Simulation summary

compound  symmetry  system  theory  remark  computed band gap [eV]  measured
Zn2SSe  P3m1  -0.5% biaxial strain in the (0001) plane  HSE06@PBE  -  2.65  -
InGa3N4  I-42m, tetragonal  -  HSE06@PBE  -  2.11  InGa3N4 (alloy, P63mc): band gap 2.55 eV (film, 105 nm, 295 K, optical transmission)
CsAu (cesium auride)  Pm-3m, cubic  -2.4% uniaxial strain along [001]  HSE06@PBE  -  0.98  unstrained CsAu (Pm-3m): band gap 2.5 eV
ScAlN2  P-4m2  -2.4% biaxial strain in the (001) plane, other dimensions held  PBE  -  2.12  -
ScGaN2  R-3m, rhombohedral  -  GW (G₀W₀@PBE)  -  2.58  -
B3 aluminum phosphide  -  -  PBE  -  1.59  band gap 2.42 eV (cubic)
rutile-type ruthenium dioxide  -  +2.25% uniaxial strain along [110]  PBEsol  -  0.00  unstrained RuO2 (P42/mnm): band gap 0 eV (a metal, no gap)
Hg2ZnSe3  P3m1, trigonal  -  PBEsol  -  0.00  -
MgZnSSe  P3m1, trigonal  at 3 GPa  HSE06@PBE  -  2.88  -
CsCl-type RuGa  -  +2% biaxial strain in the (110) plane, other dimensions held  LDA  -  0.00  -
zinc-blende ZnS  F-43m, cubic  at 7.5 GPa  PBEsol  -  2.44  ZnS (cubic, F-43m) at ambient pressure: band gap 3.67 eV (298 K)
GeC  R-3m  -2.4% biaxial strain in the (0001) plane  PBE+D3(BJ)  doubtful: the gap is so narrow that the bands may be crossed or inverted  0.09  -
VSe  P63/mmc  -  r2SCAN  not the ground state  0.00  -
hexagonal lanthanum oxysulfide  -  at 16 GPa  HSE06@PBE  -  4.43  -
KZnAs  P63/mmc, hexagonal  -  PBEsol  -  0.39  -
GaBP2  P-4m2, tetragonal  -1% biaxial strain in the (001) plane  GW (G₀W₀@PBE)  -  0.94  -